| formula | symmetry | case | method | result | experimental value |
|---|---|---|---|---|---|
| Cs₃SbS₄ | Pnma | - | r2SCAN+rVV10 | mean atomic volume 35.8 Å³ per atom | volume = 36.21 Å³/atom (298 K, diffraction) |
| AgLiSiS₃ | Cc | - | r2SCAN+rVV10 | E_form -0.83 eV/atom | - |
| AlCd₂LiS₄ | P2₁ | - | HSE06 | theoretical band gap 2.97 eV | - |
| Ni₈V₁₂GeSi₃ | R3̄m | - | r²SCAN | ρ_calc 6.82 g cm⁻³; decomposition energy (negative if stable) 83 meV/atom; crystal binding energy relative to isolated atoms 4.95 eV/atom; D(E_F) 0.58 per eV per atom | - |
| MnBe₂N₂ | P3̄m1 | - | r²SCAN | compression modulus 202 GPa | - |
| NbLiF₆ | R3̄ | - | r2SCAN+rVV10 | ρ_calc 3.60 g cm⁻³; decomposition energy (negative if stable) -81 meV/atom; crystal binding energy relative to isolated atoms 5.12 eV/atom | - |
| CsCl-type GaIr | Pm3̄m | - | r²SCAN | theoretical band gap 0.00 eV | - |
| Zr₂Sc₅CsTe₁₂ | C2/m | - | r2SCAN+rVV10 | ρ_calc 4.90 g cm⁻³; decomposition energy (negative if stable) 33 meV/atom; crystal binding energy relative to isolated atoms 4.52 eV/atom | - |
| Ga₁₅ZnCu₁₆Se₁₆S₁₅I | P1 | spin polarisation off | r2SCANh | ρ_calc 5.08 g cm⁻³ | - |
| Ag₂Te₂Se | R3̄m | - | r²SCAN | r2SCAN-calculated oxygen adsorption energy ΔE_O 1.93 eV; ΔE_ads(OH) at the r²SCAN level 0.79 eV; r²SCAN adsorption energy difference ΔE_O − ΔE_OH 1.14 eV | - |
| PdSeS | P2₁ | - | HSE06 | theoretical band gap 1.35 eV | PdSeS (alloy, Pbca): band gap = 0.65 eV |
| SnBi₂Tl₂O₆ | P3̄ | - | the RPA on parting layers (on PBEsol's orbitals, with r2SCAN+rVV10's spacing and relaxation) | exfoliation energy per unit area at the RPA level 14.3 meV/Å^2 | - |
| Ir₂Hf₂La | I4/mmm | - | r²SCAN | average formation energy E_f for a vacancy set 2.89 eV | - |
| Zr8Al4C7S5 | P3m1 | (0001) surface | r²SCAN | surface energy 0.05 J/m^2 | - |
| Ti₃C₂S₂ | R3̄m | - | r²SCAN | ρ_calc 4.02 g cm⁻³; decomposition energy (negative if stable) 178 meV/atom; crystal binding energy relative to isolated atoms 6.16 eV/atom; D(E_F) 0.19 per eV per atom | - |
| Ir₃Mn₂Ge₂ | I4/mmm | - | r²SCAN | magnetic moment 0.00 μ_B/atom | - |
| Ni₆PbO₇ | P4/nmm | - | r2SCAN+U | shear modulus G 55 GPa; Young's modulus (Y) 134 GPa | - |
| rhombohedral BS | - | - | rev-vdW-DF2 | mean atomic volume 13.7 Å³ per atom | - |
| (031)-oriented In₂BiO₂F₅ surface | Pnma | - | r2SCAN+rVV10 | surface energy 0.84 J/m^2 | - |
| PtSrO₃ | Pnma | - | HSE06 with spin-orbit coupling | theoretical band gap 1.60 eV | - |
| SnRbSb | P6₃mc | - | r2SCAN+rVV10 | ρ_calc 4.73 g cm⁻³; decomposition energy (negative if stable) -39 meV/atom; crystal binding energy relative to isolated atoms 2.79 eV/atom | - |
| Ba4AgMo5O20 | P-1 | - | r2SCAN+U | shear modulus G 22 GPa; Young's modulus (Y) 56 GPa | - |
| NbKO₂ | P2₁/m | - | r2SCAN+rVV10 | E_form -2.27 eV/atom | - |
| thortveitite-type V₂Zn₂O₇ | - | - | r²SCAN | magnetic moment 0.00 μ_B/atom | - |